First-principles data

Crystal & Symmetry & System & Functional & Remark & Result & measured \\
\hline
WMoO6 & Pmc21 & sheet, 2 layers & DFT (PBE) & doubtful & ionisation energy 8.8 eV & - \\
monoclinic ordered Hf$_{0.5}$Ti$_{0.5}$SSe & Pm, No. 6 & neutral Se$_\text{S}$ (next to 2 Hf and 1 Ti), 24-atom cell & DFT-LDA & doubtful & density of states N(E) averaged over approximately E$_F$ ± 0.4 eV 0.206 states/eV per atom & - \\
hexagonal HfWN$_2$ & P$\bar{6}$m2, No. 187 & (11$\bar{2}$0)-oriented surface, 4.4 Å film & DFT (PBE) & - & mean nearest-neighbour (NN) spacing 2.049 Å; z$_{max}$ − z$_{min}$ of the slab's atomic positions 2.978 Å; minimum atomic pair distance r$_{min}$ 2.012 Å & - \\
WMoS3Te & Pm & - & PET-OMat-S+D3(BJ) (machine-learned potential) & without LO-TO splitting & highest-frequency Γ mode without LO–TO splitting 428 cm⁻¹ & - \\
monoclinic Ga$_3$Se$_2$S & Cm, No. 8 & two-dimensional structure, 2 layers & rev-vdW-DF2 & - & theoretical E$_{gap}$ 1.5 eV & - \\
Ta3NbC3Si & Immm & neutral Ta vacancy (next to 5 C and 1 Si), 32-atom cell & r2SCAN meta-GGA & - & mean radial shift ⟨Δr⟩ of the defect's first neighbours (negative if inward) -0.440 Å; displacement d$_{max}$ of the most displaced host atom 2.308 Å & - \\
orthorhombic Ta$_2$WSi$_6$ & C222, No. 21 & (001)-oriented surface, 13.0 Å film & DFT (PBE) & - & density of states N(E) averaged over approximately E$_F$ ± 0.2 eV 0.591 states/eV per atom & - \\
ordered Hf$_{0.75}$Zr$_{0.25}$S$_{0.5}$SeTe$_{0.5}$ & - & two-dimensional structure & rev-vdW-DF2 & - & formation energy per atom -1.2 eV per atom & - \\
CsScF4 & I-4m2 & (100) surface, 16.2 Å film & optB88-vdW & - & ionisation energy 8.2 eV & - \\
alpha-MoSi$_2$ & I4/mmm, No. 139 & (001)-oriented surface, 15.7 Å film & DFT (PBEsol) & - & mean nearest-neighbour (NN) spacing 2.559 Å; z$_{max}$ − z$_{min}$ of the slab's atomic positions 14.14 Å; minimum atomic pair distance r$_{min}$ 2.503 Å & - \\
orthorhombic NiCuAl & Imm2, No. 44 & - & AM05 & doubtful: it includes the strain energy of another functional's geometry & formation energy per atom -0.3 eV per atom & - \\
6H-ZnS & P63mc & neutral Zn vacancy (site 3 of 3), 36-atom cell & DFT (PBEsol) & - & mean radial shift ⟨Δr⟩ of the defect's first neighbours (negative if inward) -0.085 Å; displacement d$_{max}$ of the most displaced host atom 0.103 Å & - \\
orthorhombic ordered WGe$_{0.5}$Si$_{1.5}$ & Amm2, No. 38 & (010)-oriented surface, 4.6 Å film & DFT (PBEsol) & - & vacuum work function 4.7 eV & - \\
ZrSnS2Se2 & Pm & - & PET-OMAD-S+D3(BJ) (machine-learned potential) & without LO-TO splitting & highest-frequency Γ mode without LO–TO splitting 320 cm⁻¹ & - \\
orthorhombic TaNbO$_5$ & Pmn2$_1$, No. 31 & As$_\text{O}$ (next to 2 Nb and 1 Ta), 1 in 20 & PW91 & doubtful: it includes the strain energy of another functional's geometry & substitution energy 6.8 eV & - \\
rhombohedral GeSb$_2$Te$_4$ & R3m, No. 160 & Se$_\text{Te}$ (next to 3 Sb), 1 in 16 & PET-OMat-S (machine-learned potential) & doubtful: it includes the strain energy of another functional's geometry & substitution energy -0.1 eV & - \\
orthorhombic TiTaO$_4$ & Cmmm, No. 65 & (010)-oriented surface, 6.7 Å film & r²SCAN+rVV10 & doubtful: it includes the strain energy of another functional's geometry & E$_{surf}$ 0.8 J m⁻² & - \\
Si2CGe & Pmn21 & (100) surface, 8.5 Å film & DFT (PBEsol) & - & EA 4.5 eV & - \\
rhombohedral ordered GaTe$_{0.5}$S$_{0.5}$ & R3m, No. 160 & two-dimensional structure, 2 layers & SCAN & doubtful & EA 5.0 eV & - \\
Nb3HfO8 & Immm & - & AM05 & - & density of states N(E) averaged over approximately E$_F$ ± 0.4 eV 0.310 states/eV per atom & - \\
hexagonal BaPtSb & P$\bar{6}$m2, No. 187 & - & r2SCAN meta-GGA & doubtful & density of states N(E) averaged over approximately E$_F$ ± 0.4 eV 0.534 states/eV per atom & - \\
orthorhombic TiPtSi$_2$ & Pmn2$_1$, No. 31 & (100)-oriented surface, 5.4 Å film & DFT (PBE) & - & mean nearest-neighbour (NN) spacing 2.475 Å; z$_{max}$ − z$_{min}$ of the slab's atomic positions 3.837 Å; minimum atomic pair distance r$_{min}$ 2.395 Å & - \\
monoclinic SeS$_2$ & C2, No. 5 & neutral S$_\text{Se}$, 24-atom cell & PBE+D3(BJ) & - & mean radial shift ⟨Δr⟩ of the defect's first neighbours (negative if inward) -0.077 Å; displacement d$_{max}$ of the most displaced host atom 0.084 Å & - \\
orthorhombic FePd$_3$ & Pmmm, No. 47 & - & MACE-MPA-0 (machine-learned potential) & - & bulk modulus B$_0$ 165 GPa & FePd3 (atomically ordered cubic (Cu3Au type), Pm-3m): bulk modulus 188 GPa (single crystal, high-pressure single-crystal neutron diffraction) \\